First-principles data

compound; space group; system; theory; remark; result; measured
hexagonal YMnO₃; P6₃cm; -; r2SCAN+D3; -; local spin moment on Mn 3.17 Bohr magnetons; ordered moment = 3.09 μB (for Mn, at 1.5 K, by neutron diffraction, on a powder)
crednerite CuMnO₂; -; after r2SCAN+U structural relaxation; r2SCAN with its own U and V; -; local spin moment on Mn 3.55 Bohr magnetons; ordered moment = 3.03 μB (for Mn, 4 K, neutron powder diffraction)
MnGeAs₂; I-42d; -; SCAN; -; local spin moment on Mn 4.05 Bohr magnetons; -
β-MnS; -; -; PBE+D3; D3 may have made this false; local spin moment on Mn 3.69 Bohr magnetons; ordered moment = 5 μB (β, zinc blende, for Mn)
ZnMn2O4; I41/amd; -; r2SCAN+D4; -; local spin moment on Mn 3.24 Bohr magnetons; -
Mn₃Ta₂O₈; I4₁/a; -; MS2; -; local spin moment on Mn 4.15 Bohr magnetons; -
hexagonal Mn₃Ge; P6₃/mmc; -; r2SCAN0; -; local spin moment on Mn 4.46 Bohr magnetons; ordered moment = 2.5 μB (for Mn, roughly, at 100 K, by neutron diffraction, on a powder)
BaMnF₄; Cmc2₁; -; BEEF-vdW; -; local spin moment on Mn 4.19 Bohr magnetons; ordered moment = 4.8 μB (for Mn, neutron diffraction)
SrMn₂As₂; P-3m1; -; AM05; -; local spin moment on Mn 3.27 Bohr magnetons; ordered moment = 3.6 μB (trigonal CaAl2Si2-type, for Mn, neutron diffraction)
Heusler Mn2VAl; Fm-3m; -; PBE; -; "local spin moment on Mn 1.39 Bohr magnetons; local spin moment on V 0.75 Bohr magnetons"; ordered moment = 1.5 μB (L21, for Mn, 298 K, neutron powder diffraction), ordered moment = 0.9 μB (for V, by neutron diffraction)
Heusler Ru2MnSi; Fm-3m; -; r2SCANh; -; local spin moment on Mn 3.55 Bohr magnetons; -
Be3Mn4Si3O12S; P-43n; -; rVV10; -; local spin moment on Mn 3.91 Bohr magnetons; -
MnGa4; Im-3m; -; BLYP; -; local spin moment on Mn 1.31 Bohr magnetons; ordered moment = 0.8 μB (for Mn, at 1.5 K, by neutron powder diffraction, on a polycrystal)
MnAl₂O₄ spinel; Fd-3m; -; rVV10; -; local spin moment on Mn 3.86 Bohr magnetons; ordered moment = 3.58 μB (spinel, for Mn, 4.2 K, tetrahedral site, inversion 0.042, not corrected for inversion, neutron diffraction)
BaMn₂Sb₂; I4/mmm; -; rev-vdW-DF2; -; local spin moment on Mn 3.61 Bohr magnetons; ordered moment = 3.83 μB (tetragonal ThCr2Si2-type, single crystal, for Mn, 6 K, single-crystal neutron diffraction)
mullite-type BiMn₂O₅; -; -; LAK; -; local spin moment on Mn 3.27 Bohr magnetons; -
rutile MnF2; P42/mnm; on the r2SCAN+U structure; r2SCAN with its own U and V; -; local spin moment on Mn 4.28 Bohr magnetons; ordered moment = 5 μB (rutile, for Mn)
Mn₂Mo₃O₈; P6₃mc; -; BLYP; -; "local spin moment on Mn 3.96 Bohr magnetons; local spin moment on Mo 0.01 Bohr magnetons"; ordered moment = 4.2 μB (for Mn, 2 K, neutron powder diffraction)
tephroite (Mn₂SiO₄); -; -; PBE0; -; local spin moment on Mn 4.26 Bohr magnetons; ordered moment = 5 μB (orthorhombic, for Mn, 4.2 K)
La₄Cu₆MnS₁₀; P-1; -; PBE0; -; local spin moment on Mn 4.44 Bohr magnetons; -
Mn₂ZnAs₂; P-3m1; -; PBEsol; -; local spin moment on Mn 2.85 Bohr magnetons; -
thortveitite-type Mn2P2O7; C2/m; -; BLYP; -; local spin moment on Mn 4.16 Bohr magnetons; -
CsMnBr3; P63/mmc; -; PBE; -; local spin moment on Mn 4.37 Bohr magnetons; ordered moment = 3.5 μB (CsNiCl3 type, for Mn, 4.5 K)
Mn₁₅Si₂₆; I-42d; -; optB88-vdW; -; local spin moment on Mn 0.12 Bohr magnetons; -
orthorhombic TbMnO₃; -; -; HSE06; 4f moments left out; local spin moment on Mn 3.27 Bohr magnetons; ordered moment = 3.95 μB (for Mn, the largest moment in an elliptical cycloid, at 12 K, by neutron diffraction, on a powder)
BaMn₂As₂; I4/mmm; -; revTPSS; -; local spin moment on Mn 3.45 Bohr magnetons; ordered moment = 3.88 μB (tetragonal ThCr2Si2-type, for Mn, 10 K, neutron powder diffraction)
cubic perovskite TlMnCl₃; Pm-3m; -; RPBE; -; local spin moment on Mn 4.37 Bohr magnetons; TlMnCl3 (phase not stated): ordered moment = 4.7 μB (for Mn, 77 K)
MnPSe3; R-3; -; PBE0; -; local spin moment on Mn 4.51 Bohr magnetons; ordered moment = 4.67 μB (for Mn, give or take 0.15, at 15 K, by neutron total scattering, on a powder)
Ru₂MnGe; Fm-3m; -; PBEsol; -; local spin moment on Mn 2.92 Bohr magnetons; ordered moment = 3.8 μB (for Mn, neutron diffraction)
pyrophanite (MnTiO3); R-3; -; MS2; -; local spin moment on Mn 4.00 Bohr magnetons; ordered moment = 4.6 μB (for Mn, neutron diffraction)
alpha-MnAs; P63/mmc; -; RPBE; -; "local spin moment on Mn 3.21 Bohr magnetons; local spin moment on As 0.13 Bohr magnetons"; ordered moment = 3.5 μB (NiAs type, powder, for Mn, 130 K, magnetic form factor extrapolated to zero scattering vector, neutron diffraction), ordered moment = 0.23 μB (NiAs type, for As, magnitude only, polarized neutron diffraction)
alpha-MnMoO₄; C2/m; -; r2SCAN+rVV10; -; local spin moment on Mn 4.05 Bohr magnetons; -